* CaPb2SnTe2S2 (No. 10): GGA-PBEsol (remark: doubtful: the cell's symmetry or starting geometry may have kept it from a lower structure) ΔH_f -0.7 eV/atom
* layered perovskite Sr2RuO4(100) surface (No. 139), slab thickness = 7.7 Å: r²SCAN avg. NN distance r_NN 2.112 Å, slab thickness d between the centres of the outermost atoms 6.225 Å, shortest nearest-neighbor distance 1.887 Å
* ZnTe(10-10) surface (No. 186), slab thickness = 7.4 Å: PET-OMat-S+D3(BJ) (machine-learned potential) surface formation energy 0.5 J/m2; vs observed: ZnTe (F-43m): surface energy 0.56 J/m² ((110) face, fracture energy, fracture experiments)
* Sb2SeTe2 (No. 2), neutral Se-on-Te antisite (site 3 of 3), calculated in a cell of 30 atoms: HISS+SOC calculated largest energy gap near the Fermi level 0.285 eV, calculated HOMO-LUMO gap 0.285 eV; vs observed: undoped Sb2SeTe2 (R-3m): band gap 0.34 eV (296 K, optical transmission)
* HfTiN2 (I41/amd), (001) surface, 8.7 Å film: LDA work function φ 2.5 eV
* Hf3SiC (No. 63), neutral vacancy on the C sublattice, 30-atom supercell, referenced to the pure elements: r²SCAN defect formation enthalpy ΔH_f 2.6 eV
* IrCuAl2 (No. 67), neutral vacancy on the Ir sublattice, calculated in a cell of 32 atoms: r²SCAN electronic density of states near the Fermi level (within about 0.4 eV) 0.186 states/eV per atom
* La4B2N5 (No. 12), neutral vacancy on the La sublattice (10-fold site), 33-atom supercell, referenced to the pure elements: SevenNet-l3i5 (machine-learned potential) defect formation enthalpy ΔH_f 3.6 eV
* Ru3IrCo3 (P3m1), Fe substituting for Co (site 6 of 6), 16.7% Fe: r²SCAN electronic density of states near the Fermi level (within about 0.4 eV) 0.948 states/eV per atom, DOS spin polarization near E_F -14.91 %, total magnetic moment per cell 12.04 μ_B, max. atomic spin moment m_s 2.994 μ_B
* Ga7P4As2Sb (No. 160), In-on-Ga substitution (site 3 of 7), 1 of 21 replaced: SG4 (remark: doubtful: it includes the strain energy of another functional's geometry) ΔE_sub 0.4 eV
* Cs2PbCrCl6 (I4/m): MS-PBEl electronic density of states near the Fermi level (within about 0.4 eV) 0.202 states/eV per atom, DOS spin polarization near E_F 100 %, max. atomic spin moment m_s 3.649 μ_B
* CaFePN (P4/nmm), (100) surface, 7.3 Å film: HSE magnetic moment per atom 0.4 μB/atom
* Y2Nb2C3 (No. 2), neutral interstitial N atom, 35-atom supercell, referenced to the pure elements: GGA-PBEsol defect formation enthalpy ΔH_f -2.7 eV
* BaCa2Sn (No. 63): SOGGA electronic density of states near the Fermi level (within about 0.2 eV) 0.601 states/eV per atom
* ordered NaBr0.25I0.75 (No. 221), Te-on-I substitution, 1 of 12 replaced: HSE calculated largest energy gap near the Fermi level 2.773 eV, calculated HOMO-LUMO gap 1.251 eV, total magnetic moment per cell 1 μ_B, max. atomic spin moment m_s 0.546 μ_B
* CaMgBi(100) surface (No. 139), slab thickness = 6.8 Å: GGA-PBEsol surface formation energy 0.8 J/m2